Crystal; Symmetry; System; Method; Calculated band gap [eV]; lab value
rock-salt NbC; Fm-3m; on the lattice of NbN; AM05; 0.0; unstrained NbC (Fm-3m): band gap 0 eV (a metal, no gap)
Hf3ZrS5Se3; Cm; +1% biaxial strain in the (100) plane, other dimensions held; r²SCAN+D3(BJ); 1.0; -
Sn; R-3m; -; r²SCAN; 0.0; Sn (α (gray tin)): band gap 0.0 eV
CuGaO₂; P3m1; -; revPBE; 0.0; CuGaO2 (Pna21): band gap 1.47 eV (powder, diffuse reflectance absorption edge)
Ca₂AlNbS₆; R3; -; PBEsol; 1.2; -
MgZnO₂; R3m; +2.4% biaxial strain in the (0001) plane; PBE; 1.7; Mg0.5Zn0.5O (alloy): band gap 4.5 eV (film, metastable solid solution)
α-CaAlF₅; -; -; PBE0@PBE; 10.2; -
4H-SiC; P6₃mc; +3% biaxial strain in the (0001) plane, other dimensions held; HSE06@PBE; 3.0; unstrained SiC (4H, P63mc): band gap 3.3 eV (approximate)
GeSi₂N₄; Pm; +2% biaxial strain in the (001) plane, other dimensions held; HSE06@PBE; 4.4; -
InGaAl₂O₆; R3; -; mBJ; 5.1; -
Cd₃S₂Se; I4̄m2; -; HSE06@PBE; 1.8; -
TiSi₂GeO₈; P1̄; -; PBE0; 4.3; -
CoCuRh₄O₈; F4̄3m; -1.5% uniaxial strain along [001]; PBEsol; 0.0; -
ZrGa₃; Pm3̄m; -; LDA; 0.0; ZrGa3 (I4/mmm): band gap 0 eV (a metal, no gap)
LuAlN₂; I4₁/amd; -; HSE06@PBE; 2.4; -
sphalerite (ZnS); -; +3% biaxial strain in the (001) plane; HSE06@PBE; 3.1; unstrained ZnS (sphalerite, F-43m): band gap 3.6 eV
InNbO₂S₂; P2₁; +0.8% biaxial strain in the (001) plane; HSE06@PBE; 2.8; -
MgLaYO₄; I4mm; -; LDA; 2.6; -
RuCu₃; R3̄m; -; r²SCAN; 0.0; -
Li₄SrN₂; I4₁/amd; -; HSEsol; 1.9; -
In3AlN4; P-43m; -; GW (G0W0@PBE); 1.1; -
Pb₂HfTiO₆; P4/mmm; -; mBJ; 2.4; -
Ca2RuPbO6; P4/mmm; -; PBEsol; 0.0; -
Ga₂SbP₂As; Imm2; on the lattice of Ga2AlP2As; HSE03; 0.0; -
cubic perovskite BaGeO₃; Pm3̄m; at 2 GPa; HSE06; 0.5; -
W3Mo2; Fmmm; -3% biaxial strain in the (001) plane, other dimensions held; PBEsol; 0.0; -
ZrSi2O6; C222; +3.6% biaxial strain in the (001) plane, other dimensions held; PBE0@PBE; 7.3; -
CdSnO₂; P4mm; -; LDA; 0.3; -
CdZnSSe; P3m1; -1.5% biaxial strain in the (11-20) plane; HSE06@PBE; 1.7; Cd0.5Zn0.5S0.5Se0.5 (wurtzite, P63mc): band gap 2.45 eV (film, 300 K, optical transmission)
wurtzite MgO; P63mc; +3.6% shear strain between [1-100] and [0001]; HSEsol; 4.9; unstrained MgO (Fm-3m): band gap 7.7 eV (direct, optical)
Ta₂O₅; Cmmm; +2.25% biaxial strain in the (001) plane, other dimensions held; revPBE; 2.2; unstrained Ta2O5 (phase not stated): band gap 4.0 eV
Ba₂NbSnO₆; P4/mmm; +1.6% biaxial strain in the (110) plane; PBEsol; 0.0; -